Computed values

[r2SCAN] TlK₂SbCl₆ (space group R3): computed widest gap near the Fermi level = 2.937 eV, computed gap between filled and empty levels = 2.937 eV
[PBEsol0] monoclinic caustic soda (space group P2₁/m): computed widest gap near the Fermi level = 5.522 eV, computed gap between filled and empty levels = 5.522 eV
[r2SCAN0+SOC] MgMo3S4 (space group P-1), Se substituting for S (site 3 of 4), 1 in 16: computed widest gap near the Fermi level = 2.840 eV, computed gap between filled and empty levels = 2.840 eV
[LDA] MnCdBr₄ (space group R-3m), neutral missing Cd atom, 24-site supercell (remark: doubtful: the moment doesn't fit the electron count, so bands are partly filled on this k-mesh): computed widest gap near the Fermi level = 1.399 eV, computed gap between filled and empty levels = 0.000 eV
[HSE06] InTlBr₃ (space group R3): computed widest gap near the Fermi level = 2.005 eV, computed gap between filled and empty levels = 2.005 eV
[DD-PBE0] SnMgNa₂Se₄ (space group I-4): computed widest gap near the Fermi level = 3.104 eV, computed gap between filled and empty levels = 3.104 eV
[r2SCAN+rVV10] Al₄Ga₂InP₇ (space group Imm2): computed widest gap near the Fermi level = 1.698 eV, computed gap between filled and empty levels = 1.698 eV
[HSE06+D3(BJ)] ordered W₀.₇₅Mo₀.₂₅S₀.₅Se₁.₅ (space group Cm): computed widest gap near the Fermi level = 1.449 eV, computed gap between filled and empty levels = 1.449 eV
[HSE06] InGa2AlAs4 (space group Pmm2), Fe substituting for Ga (site 1 of 2), 1 in 8: computed widest gap near the Fermi level = 0.724 eV, computed gap between filled and empty levels = 0.724 eV, net spin moment of the cell = 5 μB, largest spin moment on one atom = 3.754 μB
[r2SCAN] Al₄GaIn₂P₇ (space group Imm2), neutral missing In atom, 28-site supercell (remark: doubtful: the moment doesn't fit the electron count, so bands are partly filled on this k-mesh): computed widest gap near the Fermi level = 1.183 eV, computed gap between filled and empty levels = 0.000 eV
[HSE06] thortveitite-type scandium digermanate, Ti substitutional on Sc, site fraction 1/6 (remark: doubtful: the cell's symmetry or starting geometry may have kept it from a lower structure): computed widest gap near the Fermi level = 3.794 eV, computed gap between filled and empty levels = 2.006 eV
[HSE06] K₂RbSbBr₆ (space group R3): computed widest gap near the Fermi level = 3.907 eV, computed gap between filled and empty levels = 3.907 eV
[r2SCAN] MgZn2S3 (space group P31m), neutral S-on-Zn antisite (site 2 of 2), 36-atom cell: computed widest gap near the Fermi level = 1.674 eV, computed gap between filled and empty levels = 1.674 eV
[HSE06] ordered Mg₀.₅Zn₀.₅Se (space group P1), In substitutional on Zn (site 2 of 3), site fraction 1/6 (remark: doubtful: a missing or small moment may come from starting with too little spin, or none): computed widest gap near the Fermi level = 2.093 eV, computed gap between filled and empty levels = 0.000 eV, net spin moment of the cell = 0.000 μB, largest spin moment on one atom = 0.000 μB
[HSE06] dipotassium hexaiodoplatinate (space group P4/mnc), Se substitutional on I (5-fold site), site fraction 1/24 (remark: doubtful): computed widest gap near the Fermi level = 1.056 eV, computed gap between filled and empty levels = 1.056 eV [lab value: undoped K2PtI6 (P4/mnc): optical gap 1.36 eV (powder)]
[PBEsol] YAgSSe (space group Cmm2), neutral Y vacancy (next to 4 S and 2 Se), 32-atom cell: computed widest gap near the Fermi level = 0.801 eV, computed gap between filled and empty levels = 0.000 eV
[GW (G₀W₀@HSE06)] cubic CaSiO3 perovskite (space group Pm-3m), Sr substituting for Ca, 25% Sr: computed widest gap near the Fermi level = 6.702 eV, computed gap between filled and empty levels = 6.702 eV
[HSE06] Ga₄In₃P₅As₂ (space group Cm), neutral antisite Ga on the P sublattice (site 2 of 5), 42-site supercell (remark: doubtful): computed widest gap near the Fermi level = 0.801 eV
[DD-RSH-CAM] Föppl-structure dilithium peroxide, Ti substitutional on Li (site 2 of 2), site fraction 1/16 (remark: doubtful): computed widest gap near the Fermi level = 3.795 eV [lab value: undoped LiO (P63/mmc): optical gap 3.0 eV (powder, 295 K, UV/Vis diffuse reflectance)]
[DD-r2SCANH] PtCs₃H₅ (space group P4/mbm), K substitutional on Cs (14-fold site), site fraction 1/12: computed widest gap near the Fermi level = 4.265 eV, computed gap between filled and empty levels = 4.265 eV
[LDA] Y2C3N6 (space group R-3c): computed widest gap near the Fermi level = 3.784 eV, computed gap between filled and empty levels = 3.784 eV
[HSE06] gadolinium orthovanadate (space group I4₁/amd), Se substitutional on O, site fraction 1/24: computed widest gap near the Fermi level = 3.114 eV, computed gap between filled and empty levels = 3.114 eV, net spin moment of the cell = 42 μB, largest spin moment on one atom = 6.953 μB
[HSE06] Ge₇S₂Se₃Te₂ (space group Cm): computed widest gap near the Fermi level = 0.460 eV, computed gap between filled and empty levels = 0.460 eV
[DSH] hexagonal tungstia (space group P6/mmm), Mn substitutional on W, site fraction 1/6: computed widest gap near the Fermi level = 0.699 eV, net spin moment of the cell = 5 μB, largest spin moment on one atom = 2.652 μB [lab value: WO3 (hexagonal, P6/mmm): optical gap 3.17 eV (nanostructure, hydrothermal nanosheet film grown with 20% ethanol, UV-Vis Tauc plot)]
[DD-PBE0] cubic SrTiO3 (space group Pm-3m), Te substituting for Ti, 1 in 7 (remark: doubtful): computed widest gap near the Fermi level = 1.901 eV [lab value: undoped SrTiO3 (cubic perovskite, Pm-3m): band gap 3.2 eV]
[r2SCAN+D3(BJ)] ordered In₀.₃₇₅Ga₀.₆₂₅N (space group Pm): computed widest gap near the Fermi level = 1.087 eV, computed gap between filled and empty levels = 1.087 eV
[HSE06] triclinic CuWO4 (space group P-1), Cr substituting for W, 1 in 4 (remark: not the ground state; doubtful: the cell isn't fully relaxed): computed widest gap near the Fermi level = 2.416 eV, computed gap between filled and empty levels = 2.416 eV, net spin moment of the cell = 4 μB, largest spin moment on one atom = 0.781 μB [lab value: undoped CuWO4 (P-1): band gap 2.3 eV]
[r2SCAN+D3(BJ)] CZSiS (space group Pc): computed widest gap near the Fermi level = 2.134 eV, computed gap between filled and empty levels = 2.134 eV [lab value: Cu2ZnSiS4 (orthorhombic, wurtzite-derived, Pmn21): band gap 3.04 eV]
[HSE06] ordered Cd₀.₅Zn₀.₅Se₀.₈₇₅Te₀.₁₂₅ (space group Pm): computed widest gap near the Fermi level = 1.532 eV, computed gap between filled and empty levels = 1.532 eV
[AM05] CsCaP (space group P4/nmm), neutral P interstitial, 48-atom cell: computed widest gap near the Fermi level = 1.283 eV, computed gap between filled and empty levels = 0.053 eV
[PBEsol] Ba2Se3S (space group P1), neutral Ba vacancy (site 2 of 2), 36-atom cell: computed widest gap near the Fermi level = 0.617 eV, computed gap between filled and empty levels = 0.000 eV
[LDA] LaAuS2 (space group Pc), neutral S vacancy (next to 2 Au), 32-atom cell: computed widest gap near the Fermi level = 1.761 eV, computed gap between filled and empty levels = 1.761 eV